r²SCAN predicts that Ni2GaSnAl (space group P2/m) (superlattice with 1/1 periodicity) has a mass density of 7.413 g cm⁻³, a mean distance to the closest neighbouring atom of 2.463 angstrom, a lattice parameter along the a axis of 5.008 angstrom, a lattice parameter b of 4.145 angstrom, a lattice constant c of 7.182 angstrom and an angle β between the conventional lattice vectors a and c of 90.41 deg.
SevenNet-0 (machine-learned potential) gives rock-salt CaO (space group Fm-3m) an atomic volume of 14.2 Å³ per atom. In the lab, it shows a volume of 13.92 Å³/atom (298 K, diffraction).
PBEsol gives SrCaMgH6 (space group P-3m1) (superlattice with 2/2 periodicity) an atomic volume of 10.8 Å³ per atom.
HSE06 gives TiHfCN (space group C2/m) (remark: doubtful: it includes the strain energy of another functional's geometry) an E_f of -1.43 eV atom⁻¹.
r²SCAN-L gives ZrTe (space group P-6m2) a reflectivity at 589 nm of 43.24 %, an index of refraction n for 589 nm light of 3.643, an extinction coefficient κ (λ = 589 nm) of 2.029, an index of refraction n for 193 nm light of 1.649 and an extinction coefficient κ (λ = 193 nm) of 2.582.
r²SCAN gives dititanium carbide (space group P-3m1) an atomic volume of 13.3 Å³ per atom.
r²SCAN predicts that ordered Ba0.5Sr0.5MgO4 (space group C2) (superlattice with 1/1 periodicity) has a directionally averaged hole effective mass (harmonic mean) of 2.086 m₀.
PET-OMat-S (machine-learned potential) predicts that TaNbB3 (space group Amm2) (1 + 1 superlattice) has an atomic volume of 10.1 Å³ per atom.
PET-MAD-S 1.6 (machine-learned potential) predicts that CdPbAsP (space group P-4) (superlattice with 2/2 periodicity) has a Hill-averaged shear modulus GH of 21.23 GPa, an E_VRH of 56.12 GPa, a Poisson's ratio (Hill) of 0.322, an aggregate compressional wave velocity VP of 3.601 km s⁻¹, a transverse sound velocity vt of the polycrystalline aggregate of 1.847 km s⁻¹ and a Debye temperature (elastic) of 201.9 K.
LDA predicts that LiLa2AuO2TeS (space group Pm) (superlattice with 2/2 periodicity) has a directionally averaged hole effective mass (harmonic mean) of 0.455 m₀.
LDA predicts that Sn2CdGeSeSTe2 (space group Pm) (superlattice with 1/1 periodicity) has a calculated Eg of 0.00 eV.
r²SCAN predicts that Cu2C2N2SeS (space group Pm) (3 + 3 superlattice) (remark: doubtful) has an average electron effective mass of 2.53 m₀.